DFT results

Formula  Space group  Case  Theory  Remark  Result  lab value
aluminum monotelluride (AlTe)  Fm-3m  under uniaxial strain of -1.5% in the [001] direction  r2SCAN  -  volume 25 Å³/atom  -
rhombohedral germanium telluride  -  under uniaxial strain of +1% in the [1-100] direction  HSE06  without LO-TO splitting  highest zone-center phonon 154 cm-1  unstrained GeTe (rhombohedral ferroelectric, R3m): highest zone-centre phonon = 127 cm⁻¹ (Raman scattering)
SnInPd2  P4/mmm  -  PBEsol  -  lowest optical phonon at the zone centre (negative if imaginary) 81.50 cm⁻¹  -
Ir3Ru3MoTa  P-6m2  -  HSE06  -  theoretical band gap 0.0 eV  -
Au2TiNb2  I4/mmm  at the lattice parameters of Nb2VAu2  PBEsol  -  resistivity times mean free path, ρλ (along c) 17.77 10⁻¹⁶ Ω m²  -
CsK2Ag2H5  C2/m  on the lattice of CsK2Na2H5  SevenNet-l3i5 (machine-learned potential)  -  lowest optical phonon at the zone centre (negative if imaginary) -474.5 cm⁻¹  -
AlPtCoMn  F-43m  -  MACE-MPA-0 (machine-learned potential)  -  formation energy -0.5 eV/atom  -
Al2CuNiPt2Ti2  P-4m2  at 10 GPa  HSE06  without LO-TO splitting  highest zone-center phonon 375 cm-1  -
VBi2SbO8  I-4  -  N12  -  hole mass (harmonic mean over directions) 1.323 m_e  -
PdIrNb6  I4/mmm  -  PET-OMat-S (machine-learned potential)  -  bulk modulus 190 GPa  -
H2AlBr5  P1  -  rVV10  -  formation energy -0.9 eV/atom  -
ordered CuAlS0.5Se1.5  C2  -  mTASK  -  electron effective mass 0.25 m_e  -